Simulation summary

MgSe₃Sn₂ (C2/m), ordered, space group Imm2; MACE-MPA-0 (machine-learned potential); mean atomic volume 25.8 A^3/atom
Br₄OTe (I4/m); r2SCAN+rVV10; mean atomic volume 26.8 A^3/atom
CrFeNi₆ (P4/mmm); PBEsol; mean atomic volume 10.6 A^3/atom
MoN₂Ta (Pmm2), ordered, space group Pmm2, 17% unlike pairs; PBEsol; mean atomic volume 10.3 A^3/atom
N₃RuSr (Cmcm); r²SCAN; mean atomic volume 14.7 A^3/atom
Ir₆MnRh (Fmmm); MACE-MPA-0 (machine-learned potential); mean atomic volume 14.2 A^3/atom
Ag2GeS2Te (Cmc21); MACE-MPA-0 (machine-learned potential); mean atomic volume 26.1 A^3/atom
AgH₄Rb₃ (Imm2); r²SCAN; mean atomic volume 22.0 A^3/atom
Kr (Fm-3m), at 8 GPa; rVV10; mean atomic volume 28.4 A^3/atom
Ge₄W₃ (I4/mmm); r2SCAN+SOC; mean atomic volume 15.1 A^3/atom
B₄FeNi₇ (Cmm2); HSE06 (remark: doubtful); mean atomic volume 8.8 A^3/atom
C₂Cr₃ (P4/mbm), +1% biaxial strain parallel to (110); OFR2; mean atomic volume 8.4 A^3/atom; vs observed: unstrained C2Cr3 (Pnma): volume = 9.02 Å³/atom (diffraction)
Ir₂NbTiY (I-4m2); PET-OMAD-S (machine-learned potential); mean atomic volume 19.4 A^3/atom
C₂H₆N₄S₂ (P2₁/c); r2SCAN+D3(BJ); mean atomic volume 10.5 A^3/atom
Fe₈Ni₃Pt₂Rh₃ (Amm2); r²SCAN (remark: doubtful: it relaxed to a cell whose proportions differ from the given one's by over 8%); mean atomic volume 12.8 A^3/atom
Be₅Cd₃S₄Se₄ (P3m1), at p = 8 GPa; HSE06; mean atomic volume 17.7 A^3/atom
Ge₃Pb (P-4m2), -1% biaxial strain parallel to (110); PBEsol; mean atomic volume 26.7 A^3/atom
HgPbSe₂Te₂Zn₂ (P1); PBEsol; mean atomic volume 29.0 A^3/atom
Na2HgSnS2Te2 (Fmm2), +0.5% uniaxial strain along [001]; r²SCAN; mean atomic volume 32.4 A^3/atom
Mg₂O₆PY (R3); r²SCAN; mean atomic volume 10.2 A^3/atom
Ba₂CaMoO₆ (I4/m); PET-OMat-S (machine-learned potential); mean atomic volume 15.2 A^3/atom; vs observed: Ba2CaMoO6 (Fm-3m): volume = 14.71 Å³/atom (diffraction)
Hf₂NiRh (P4/mmm); LDA; mean atomic volume 15.7 A^3/atom
TiMnCoGa (F-43m), -0.8% biaxial strain in the (001) plane; MACE-MPA-0 (machine-learned potential); mean atomic volume 12.7 A^3/atom
Pb4GeS5 (I4), -1.6% biaxial strain in the (001) plane; PET-OMAD-S (machine-learned potential); mean atomic volume 24.0 A^3/atom
scheelite-type INaO₄, +0.5% biaxial strain parallel to (001); PET-OMAD-S (machine-learned potential); mean atomic volume 14.5 A^3/atom; vs observed: unstrained INaO4 (I41/a): volume = 14.18 Å³/atom (diffraction)
HfIn₂Pd₁₂Zr (I4/mmm); rMS-RPBEl; mean atomic volume 15.9 A^3/atom
TiNbMo14 (Cmmm); PBEsol; mean atomic volume 15.5 A^3/atom
WMoPt2 (Cmmm); EAM (force field); mean atomic volume 16.2 A^3/atom
Mo₆Nb₃TaW₂ (Immm), at p = 12 GPa; r²SCAN; mean atomic volume 15.7 A^3/atom
In₅Ru₆Sn (Cmmm), +1% biaxial strain parallel to (001); PBEsol; mean atomic volume 16.3 A^3/atom
AgPdTlZn (F-43m); PET-OMat-S (machine-learned potential); mean atomic volume 18.1 A^3/atom
Be2SnGeBi4 (I-4); PBEsol; mean atomic volume 28.9 A^3/atom